DFT results

1. tetragonal MnMo7 [#123]: DFT (PBEsol) electronic DOS in a window of about ±0.2 eV centered on the Fermi energy 0.854 states/eV per atom, spin polarization ratio near the Fermi energy 32.07 %, maximum local spin moment 1.759 μB
2. cubic PdSi [#221], under 3 GPa: DFT (PBEsol) average volume per atom 13.6 A^3/atom; vs experiment: PdSi (Pnma) at ambient pressure: volume = 14.51 Å³/atom (diffraction)
3. orthorhombic Mg2Gd3In [#65]: MACE-MPA-0 (machine-learned potential) lowest zone-center optical phonon frequency (negative if imaginary) 37.02 cm^-1
4. Hf3Zr3GeSi2 [P-62m], +1.5% biaxial strain in the (11-20) plane: DFT-LDA electronic DOS in a window of about ±0.2 eV centered on the Fermi energy 0.664 states/eV per atom